YMn2Si2 in I4/mmm by r2SCAN → N(E) within ~0.4 eV of E_F 0.483 states/eV per atom, spin polarization around the Fermi energy -26.91 %, maximum local spin moment 2.213 Bohr magnetons; vs observed: ordered moment 2.4 μB (for Mn)
Ga2NP in P1, point defect S_P (site 2 of 2), 1 in every 8 substituted by HSE06 → calculated maximum gap around the Fermi energy 1.120 eV, calculated occupied-unoccupied gap 0.000 eV
Mg2CdZn3Te6 in P1, point defect V_Te^{0} (site 6 of 6), 24-atom simulation cell by r2SCAN → average nearest-neighbor outward relaxation at the defect site -0.054 Å, largest atomic shift in the host crystal 1.244 Å
TiTaMoIr, (110)-oriented slab, roughly 9 angstroms thick by HISS+SOC → N(E) within ~0.2 eV of E_F 0.419 states/eV per atom
CdSbP(100) surface in C2, 6.6 Å slab by MS0 (remark: doubtful: it includes the strain energy of another functional's geometry) → E_surf 0.63 J m-2
Pb4CdTe5, (100)-oriented slab, ~8 Å slab cut parallel to {322} of the cubic parent structure, with S occupying the outermost Te sites by HSE06 → CBM depth below vacuum 3.92 eV
NiSeS, point defect N_S in a sheet, 25% N-doped by SCAN+rVV10 → N(E) within ~0.4 eV of E_F 0.550 states/eV per atom
BaAu2GaSi(100) surface in P4/nmm, 4.5 Å slab by HSE06 → calculated energy gap 0.00 eV
Ba2GeP2 in P2_1/c, point defect Al_Ge, 1 in every 8 substituted by r2SCAN → total magnetization of the cell 1 Bohr magnetons, maximum local spin moment 0.086 Bohr magnetons
ZrSnSe4 in P2/c, 2D slab, layer number N = 1 by HSEsol → calculated minimum direct energy gap 1.337 eV
Li4Cl3Br in Pm-3m by r²SCAN0 → calculated maximum gap around the Fermi energy 8.591 eV, calculated occupied-unoccupied gap 8.591 eV
CaSc2Pt3 in P4/mmm by PET-MAD-S 1.6 (machine-learned potential) → VRH shear modulus G 41.07 GPa, polycrystalline Young's modulus (Hill) 107.0 GPa, elastic modulus C11 131.9 GPa, elastic modulus C12 72.06 GPa, elastic modulus C13 62.45 GPa, elastic modulus C33 157.4 GPa
Nb4AlSiC2 in P-6m2 by MS1 (remark: doubtful: it includes the strain energy of another functional's geometry) → ΔE_f -0.53 eV/atom
RhCoCuAl3 in Amm2 by PET-OMat-S (machine-learned potential) → ΔE_f -0.61 eV/atom
CaMgSb2(100) surface in Pmmn, 8.7 Å slab by r2SCAN → calculated energy gap 0.21 eV
WMo3Se3Te5 in P1, point defect Mo_Te^{0} (site 2 of 5), 24-atom simulation cell by r²SCAN+rVV10 → average nearest-neighbor outward relaxation at the defect site -0.080 Å, largest atomic shift in the host crystal 0.182 Å
Au4Cu3In in C2/m, point defect Cu_In^{0}, 32-atom supercell, referenced to the pure elements by HSE06 (remark: doubtful: it includes the strain energy of another functional's geometry) → formation energy E_f 0.43 eV
Ca3IrIn3Ge2(10-10) surface in P-62m, 6.3 Å slab by r²SCAN+SOC → work function Φ 3.53 eV
rhombohedral BiAlO3 in R3c, point defect Cr_Al, 1 in every 8 substituted by GW (G0W0@r²SCAN) → calculated maximum gap around the Fermi energy 3.097 eV, calculated occupied-unoccupied gap 3.097 eV
Sc3Al2As3Se3 in Pmm2 by PBEsol → electron band mass 0.69 m_e
CaMn2As2 in P-3m1 by r2SCAN → lattice constant a 4.225 Å, lattice parameter c 6.968 Å; vs observed: a = 4.238, c = 7.033 Å (trigonal CaAl2Si2-type, 300 K, hexagonal setting, powder XRD Rietveld)
SnGe11 in P1 by HSE06 → N(E) within ~0.4 eV of E_F 0.014 states/eV per atom
HfTa2Rh3Zn6 in Cmm2 by HSE12 → volume per atom 15.3 Å^3/atom
Ti10BC5Si4 in P2/m by PET-MAD-S 1.6 (machine-learned potential) → bulk modulus K 162 GPa
RbMnVCl6 in P312 by PBEsol (remark: without LO-TO splitting) → top zone-centre optical mode 317 cm⁻¹
2H-TaS2, point defect Sn_S, 1 in every 16 substituted by rVV10 (remark: doubtful: the average over energy may be far from the value at the Fermi level itself, and can even change the other way) → N(E) within ~0.4 eV of E_F 0.570 states/eV per atom
YGaF6(001) surface in Fm-3m, 8.1 Å slab by r²SCAN+D3(BJ)-ATM → E_surf 0.73 J m-2
HfTa3V4C8 in Pm, point defect Mo_V (site 2 of 4), 1 in every 8 substituted by HISS → N(E) within ~0.4 eV of E_F 0.291 states/eV per atom
PtZn3(100) surface in I4/mmm, 7.6 Å slab by AM05 (remark: doubtful: it includes the strain energy of another functional's geometry) → E_surf 1.92 J m-2
AlNbO4(010) surface in P2_12_12, 9.9 Å slab by HSE06 → calculated minimum direct energy gap 3.971 eV
Ti3Cu2Al in P4/mmm, point defect V_Al^{0}, 24-atom simulation cell by LDA → N(E) within ~0.4 eV of E_F 1.234 states/eV per atom
Cd5ZnO6(010) surface in C2/m, 4.9 Å slab by HISS → calculated energy gap 0.69 eV; vs observed: Cd5ZnO6 (alloy, Fm-3m): optical gap 2.88 eV (film, optical absorption)